DFT results

At the PET-OMat-S (machine-learned potential) level, AgCrS₂ (silver chromium disulfide) (#160) (biaxial ε∥ = -3%, (0001) plane) shows a volume of 17.8 Å³ per atom. In experiments on unstrained AgCrS2 (R3m), the volume is 18.11 Å³/atom (diffraction).
According to DFT-PBE, In₃PAsSb (#44) (biaxial ε∥ = -0.75%, (001) plane) has a volume of 30.2 Å³ per atom.
According to DFT-PBE, TiN (titanium nitride) (biaxial ε∥ = +2.4%, (111) plane) has a volume of 9.9 Å³ per atom. Measurements on unstrained TiN (Fm-3m) find a volume of 9.49 Å³/atom (diffraction).
According to DFT-PBE, TiCd (#129) has a volume of 19.2 Å³ per atom. When it is measured, the volume is 18.88 Å³/atom (diffraction).
According to DFT-PBEsol, ordered Sn₀.₇₅Si₀.₂₅ (#156) (-0.75% uniaxial strain parallel to [0001]) has a volume of 30.6 Å³ per atom.
At the PET-OMAD-S (machine-learned potential) level, Co2CuPtAl4 (P1) (-0.8% uniaxial strain along [001]) shows a volume of 12.7 Å³ per atom.
At the SevenNet-l3i5 (machine-learned potential) level, NaSi (sodium silicide) (#142) (remark: doubtful: it relaxed to a cell whose proportions differ from the given one's by over 8%) shows a volume of 28.7 Å³ per atom. In experiments on NaSi (C2/c), the volume is 24.23 Å³/atom (293 K, diffraction).
At the rigid-ion Morse (force field) level, GeSi₂O₆ (#5) (biaxial ε∥ = -1.2%, (001) plane) shows a volume of 13.4 Å³ per atom.